compound, symmetry, measured, theory, remark, net magnetization [μB/atom]
bcc Fe, Im-3m, "saturation moment per atom 2.2 μB (bcc, 0 K)", revPBE, -, 2.21
CuSO4·5H2O, P-1, -, optB86b-vdW, -, 0.05
AlB2-type VB2, P6/mmm, -, r2SCAN+rVV10, -, 0.00
Ce7Ni3, P63mc, -, PBE+D3, it relaxed far from the starting structure, 0.00
hexagonal MnPtGa, -, "saturation moment per atom 1.1 μB (single crystal, 2 K, SQUID-VSM magnetometry)", vdW-DF2, in its own antiferromagnetic order, 0.00
inverse Heusler Fe2CoGa, -, "Fe2CoGa (L2_1, Fm-3m): saturation moment per atom 1.27 μB", BLYP, -, 1.36
monoclinic CuO, C2/c, -, revPBE, -, 0.00
WAl4, Cm, -, vdW-DF2, -, 0.00
B2 LuIr, Pm-3m, -, r2SCANh, -, 0.06
Co2TiGa, Fm-3m, saturation moment per atom 0.188 μB (L2_1), vdW-DF3-opt2, -, 0.25
EuCdGeSe4, Ama2, -, DFT-LDA, in its own antiferromagnetic order, 0.00
GdN, Fm-3m, saturation moment per atom 3.5 μB, r2SCAN+D4, -, 3.50